Calculated properties

orthorhombic nickel niobium oxide (Ni$_4$Nb$_2$O$_9$) (#52) / r²SCAN+U / volume 10.6 Å³/atom; vs expt.: Ni4Nb2O9 (Pbcn): volume 10.57 Å³/atom (diffraction)
chalcopyrite CuGaTe2 (I-42d) / HSE06+D3 / volume 26.2 Å³/atom
monoclinic zinc indium fluoride (Zn$_3$In$_2$F$_8$) (#12) / r²SCAN+rVV10 / volume 16.5 Å³/atom
tetragonal TlPN$_2$ (#122) / r²SCAN / volume 13.0 Å³/atom
tetragonal CdCu$_2$SiSe$_4$ (#121) / r²SCAN / volume 22.4 Å³/atom
monoclinic calcium copper platinum oxide (CaCuPt$_2$O$_6$) (#12) / r²SCAN+U / volume 13.3 Å³/atom
rhombohedral lithium gallium germanide (LiGa$_6$Ge) (#166), no spin / r²SCAN+rVV10 / volume 20.2 Å³/atom
Cd2Ge3TeS5 (Cc) / r²SCAN / volume 26.8 Å³/atom
Na4Au2O (I4/mmm) / r²SCAN / volume 17.3 Å³/atom
CuPt3O4 (Pmna) / r²SCAN+rVV10 / volume 12.2 Å³/atom
monoclinic gallium rhodium molybdenum oxide (GaRhMo$_3$O$_8$) (#9) / r²SCAN+U / volume 11.6 Å³/atom
LiSm3SnS7 (P63) / HSE / volume 21.9 Å³/atom
monoclinic titanium vanadium oxide (TiV$_2$O$_6$) (#4) / r²SCAN+U / volume 10.1 Å³/atom
orthorhombic lead hafnium sulfide (Pb$_3$Hf$_2$S$_7$) (#62) / r²SCAN+rVV10 / volume 24.6 Å³/atom
monoclinic sodium lithium molybdenum oxide (NaLiMo$_2$O$_4$) (#12) / HSE / volume 9.8 Å³/atom
Hg2CdSeS2 (Cmc21) / r²SCAN+rVV10 / volume 26.5 Å³/atom